Computed values

DFT-HSE06 predicts that RbLaTe$_4$ (space group P4/nbm) has a calculated direct band gap of 1.81 eV. r²SCAN+rVV10 predicts that TlSnSbSe3 (space group P63) has a crystal density of 6.14 g/cm^3 and an atomisation energy per atom of 3.16 eV per atom. a study of an altermagnet's splitting in HSE06 (with r²SCAN+U's k-mesh correction) gives NiMn(SeO3)2 (space group P21/c) a HSE06 mean altermagnetic band splitting of 0.047 eV. optB86b-vdW predicts that thulium hydroxide (space group Cc) has a ΔH$_f$ of -2.03 eV per atom. DFT-r2SCAN gives half-Heusler CePdBi a calculated direct band gap of 0.55 eV. DFT-HSE06 predicts that TlCdO$_2$Cl (space group C2/m) has a ΔH$_f$ of -0.81 eV per atom. DFT-PBE predicts that NbBe$_{12}$ (space group I4/mmm) has a V/N of 8.7 A^3/atom. r²SCAN+U gives SrNdFeO$_4$ (space group Cmcm) a ΔH$_f$ of -2.86 eV per atom. DFT-r2SCAN gives YbP$_2$O$_4$Cl (space group Imma) a crystal density of 2.97 g/cm^3, an energy relative to the most stable decomposition products of 221 meV atom⁻¹, an atomisation energy per atom of 4.91 eV per atom and a DOS at E$_F$ of 0.38 per eV per atom. r²SCAN+rVV10 gives KZr3Te6 (space group R-3) a bulk elastic modulus of 21 GPa. DFT-HSE06 gives LiEuF3 (space group Pm-3m) a HSE06 band gap of 3.48 eV. DFT-PBE gives SiB$_4$N$_5$ (space group Cm) (ISPIN = 1) a V/N of 11.9 A^3/atom. DFT-HSE06 predicts that IrSi3As3 (space group Cm) has a calculated direct band gap of 2.06 eV. Measurements on IrSi3As3 (Cm) find a smallest direct gap of 1.55 eV (powder, diffuse reflectance). DFT-r2SCAN gives Ni$_6$H (space group P$\bar{3}$1m) a magnetic moment per atom of 0.54 μB/atom. DFT-r2SCAN predicts that ZnPdF$_6$ (space group R$\bar{3}$) has a shear modulus G of 30 GPa and a Young modulus of 72 GPa. DFT-r2SCAN gives AcCdInO$_4$ (space group Pca2$_1$) a magnetic moment per atom of 0.00 μB/atom. DFT (LDA) gives AgCdI$_3$ (space group Cc) a ΔH$_f$ of -0.36 eV per atom. r²SCAN+U gives CaFe$_5$O$_8$ (space group I$\bar{4}$m2) a magnetic moment per atom of 1.14 μB/atom. DFT-r2SCAN predicts that rhabdophane-type lanthanum phosphate has a ΔH$_f$ of -3.26 eV per atom. Experiment gives LaPO4 (P21/c) a formation enthalpy of -1994 kJ/mol (powder, 298 K, oxide melt solution calorimetry). DFT-HSE06 gives Li$_2$Ga$_2$O(BO$_3$)$_2$ (space group P2$_1$/m) a V/N of 12.1 A^3/atom. r²SCAN, under hydrostatic pressure gives Hf$_2$ZrO$_6$ (space group P$\bar{3}$m1) a B (hydrostatic compression) of 266 GPa. DFT-r2SCAN predicts that ZrGeSi (space group I4$_1$/amd) has a calculated band gap E$_g$ of 0.00 eV. r²SCAN+U gives FeCrO$_3$ (space group Cmc2$_1$) a magnetic moment per atom of 0.00 μB/atom. DFT-r2SCAN predicts that silver nitrite (space group Imm2) has a V/N of 13.4 A^3/atom. In the lab, it shows a volume of 14.10 Å³/atom (diffraction).